Calculated properties

Q: What does r2SCAN give for hexagonal intermetallic Sc$_2$Fe$_3$Ir (space group P6$_3$/mmc, #194)?
A: The zz component of the Sc electric-field-gradient tensor in its principal axis system is 0.17 ×10²¹ V/m², the (V$_{xx}$ − V$_{yy}$)/V$_{zz}$ at the Sc site is 0.00, the modulus of the scandium nuclear quadrupole coupling e²Qq/h is 0.919 MHz, the highest NQR transition frequency for Sc is 0.197 MHz, the zz component of the Fe electric-field-gradient tensor in its principal axis system is -5.37 ×10²¹ V/m² and the (V$_{xx}$ − V$_{yy}$)/V$_{zz}$ at the Fe site is 0.46.

Task: estimate the r2SCAN result for monoclinic MgZnS$_2$ (magnesium zinc sulfide) (space group Cm, #8).
Answer: Bader volume averaged over Mg sites 6.2 Å3, Bader volume averaged over Zn sites 13.4 Å3 and Bader volume averaged over S sites 32.4 Å3

In the lab, NaNiH3 (Pm-3m) shows a bulk modulus of 69.9 GPa (powder, 295 K, in situ synchrotron XRD on decompression).
Q: What does r2SCAN give for NaNiH3 (space group Pm-3m)?
A: The bulk modulus K is 78 GPa.

Q: What does r2SCAN give for orthorhombic intermetallic Ti$_3$Pt$_4$Al (space group Pmma, #51)?
A: The ⟨q$_{Bader}$⟩(Ti) is 1.46 e, the ⟨q$_{Bader}$⟩(Pt) is -1.56 e and the ⟨q$_{Bader}$⟩(Al) is 1.85 e.

Q: What does r2SCAN give for tetragonal intermetallic Fe$_3$Rh$_4$Sn (space group P4/mmm, #123)?
A: The Fe–Rh nearest-neighbor distance is 2.60 Å and the Rh–Sn nearest-neighbor distance is 2.70 Å.

Task: estimate the r2SCAN result for cubic Ti$_4$Cu$_2$N (titanium copper nitride) (space group Fd-3m, #227).
Answer: ⟨q$_{Bader}$⟩(Ti) 1.21 e, ⟨q$_{Bader}$⟩(Cu) -1.46 e and ⟨q$_{Bader}$⟩(N) -1.91 e

Task: estimate the r2SCAN result for tetragonal NaPrCr$_2$O$_8$ (sodium praseodymium chromium oxide) (space group I-4m2, #119).
Answer: conduction-band effective mass parallel to the ab plane 1.2 mₑ and electron effective mass along the c axis 1.3 mₑ

Q: What does r2SCAN give for orthorhombic intermetallic Ti$_6$TaIn$_5$ (space group Cmmm, #65)?
A: The per-atom electron population of the occupied Ti(3d) states is 2.9, the E$_F$-referenced center of mass of the occupied Ti 3d partial DOS is -1.38 eV, the per-atom electron population of the occupied Ta(5d) states is 4.1, the E$_F$-referenced center of mass of the occupied Ta 5d partial DOS is -1.53 eV, the per-atom electron population of the occupied In(5s) states is 1.1 and the E$_F$-referenced center of mass of the occupied In 5s partial DOS is -6.29 eV.

Task: estimate the r2SCAN result for tetragonal PtZnGe (platinum zinc germanide) (space group P4/nmm, #129).
Answer: per-atom electron population of the occupied Pt(5d) states 9.1, E$_F$-referenced center of mass of the occupied Pt 5d partial DOS -3.93 eV, per-atom electron population of the occupied Zn(3d) states 10, E$_F$-referenced center of mass of the occupied Zn 3d partial DOS -7.62 eV, per-atom electron population of the occupied Ge(4s) states 1.6 and E$_F$-referenced center of mass of the occupied Ge 4s partial DOS -8.48 eV

Q: What does r2SCAN+rVV10 shifted to the HSE06 gap give for monoclinic KNaTl$_2$I$_4$ (potassium sodium thallium iodide) (space group P2/m, #10)?
A: The RI at 589 nm (along b) is 2.15, the a-axis refractive index at 589 nm is 2.15 and the refractive index at 589 nm normal to the ab plane is 2.19.

Q: What does HSE06 give for trigonal CsHgNbCl$_6$ (cesium mercury niobium chloride) (space group P312, #149)?
A: The calculated minimum direct band gap is 1.64 eV, the calculated electronic band gap E$_g$ with SOC included is 1.57 eV and the calculated smallest direct gap including spin–orbit coupling (SOC) is 1.62 eV.

Task: estimate the r2SCAN result for CaSc2In2 (space group P4/mbm).
Answer: product of resistivity and electron mean free path along the least favourable axis 34.8 ×10⁻¹⁶ Ω m²

Q: What does r2SCAN give for tetragonal intermetallic Zr$_2$TaPd$_9$ (space group P4/mmm, #123)?
A: The zz component of the Zr electric-field-gradient tensor in its principal axis system is -0.60 ×10²¹ V/m², the (V$_{xx}$ − V$_{yy}$)/V$_{zz}$ at the Zr site is 0.00, the modulus of the zirconium nuclear quadrupole coupling e²Qq/h is 2.55 MHz, the highest NQR transition frequency for Zr is 0.764 MHz, the zz component of the Ta electric-field-gradient tensor in its principal axis system is 5.67 ×10²¹ V/m² and the (V$_{xx}$ − V$_{yy}$)/V$_{zz}$ at the Ta site is 0.00.

Task: estimate the r2SCAN result for CaPt3O6 (space group Cmmm).
Answer: electron effective mass along the c axis 1.5 mₑ, effective mass of electrons along the crystallographic a axis 2.1 mₑ and electron effective mass along b 4.6 mₑ

Q: What does r2SCAN give for hexagonal Ni₃ZnB (space group P6₃/mmc, No. 194)?
A: The ε′(633 nm) is -8.5 and the ε″(633 nm) is 11.

Task: estimate the r2SCAN+rVV10 result for SrIn2Te2Se2 (space group Cccm).
Answer: single-crystal elastic constant C44 1.4 GPa, single-crystal elastic constant C55 9.4 GPa and single-crystal elastic constant C66 18.6 GPa

In experiments on Rb2Cu(SO4)2·6H2O (P21/c), the density is 2.57 g/cm³.
Q: What does r2SCAN+U give for Tutton salt Rb$_2$Cu(SO$_4$)$_2$·6H$_2$O?
A: The formation energy relative to the convex hull is 0.0 meV per atom and the density ρ is 2.61 g/cm^3.

Q: What does r2SCAN+rVV10 give for monoclinic HgUCl$_4$ (mercury uranium chloride) (space group C2/c, #15)?
A: The conduction-band effective mass 4° off the bc-plane normal is 29 mₑ and the electron effective mass at 4° from the c axis is 40 mₑ.

Task: estimate the r2SCAN result for tetragonal intermetallic SrAg$_2$Au$_4$ (space group I4/mmm, #139).
Answer: ε′(633 nm) -15 and ε″(633 nm) 17

Task: estimate the r2SCAN result for monoclinic intermetallic Pd$_2$PtAg$_2$Au$_2$ (space group C2/m, #12).
Answer: Pd–Ag nearest-neighbor distance 2.78 Å, Pd–Pt nearest-neighbor distance 2.80 Å and Pt–Au nearest-neighbor distance 2.80 Å

Task: estimate the r2SCAN result for Ti3BBi (space group Cmcm).
Answer: lightness in the CIE L*a*b* color space 76, CIELAB a* -2, color parameter b* 4 and chroma C* 5

Task: estimate the HSE06 result for LaErPdTe3 (space group P21/m) (remark: 4f levels left out).
Answer: calculated bandgap 0.09 eV

Task: estimate the r2SCAN result for monoclinic Pb$_2$KIO$_6$ (space group P2$_1$/c, #14).
Answer: per-atom electron population of the occupied I(5p) states 1.4, I 5p-band center vs. VBM (occupied states) -5.85 eV, per-atom electron population of the occupied O(2p) states 5.0 and O 2p-band center vs. VBM (occupied states) -2.29 eV

Task: estimate the r2SCAN result for orthorhombic intermetallic NbPdAl (space group Cmcm, #63).
Answer: modulus of the palladium nuclear quadrupole coupling e²Qq/h 102 MHz, highest NQR transition frequency for Pd 28.1 MHz, zz component of the Al electric-field-gradient tensor in its principal axis system -0.81 ×10²¹ V/m², (V$_{xx}$ − V$_{yy}$)/V$_{zz}$ at the Al site 0.52, modulus of the aluminum nuclear quadrupole coupling e²Qq/h 2.86 MHz and highest NQR transition frequency for Al 0.819 MHz